First-principles data

WNi in I4₁/amd by r²SCAN -> shear modulus 68 GPa, elastic modulus 188 GPa
Ca₂Ni₅O₈ in Immm by PBE+U -> formation energy from the elements -1.42 eV/atom
NaCl in R3m by the learned potential PET-MAD, at its own relaxed structure and not DFT's -> volume after relaxation with a machine learning potential 33.93 A^3/atom, formation energy from a machine learning potential at its own optimized geometries -2.008 eV/atom, ΔE_MLIP vs. competing phases (all phases MLIP-relaxed) 95 meV per atom; vs observed: NaCl (Fm-3m): volume 21.99 Å³/atom (293 K, diffraction); NaCl (phase not stated): formation enthalpy -411.2 kJ/mol (standard enthalpy)
KMgH3 in Pm-3m by r²SCAN -> formation energy from the elements -0.36 eV/atom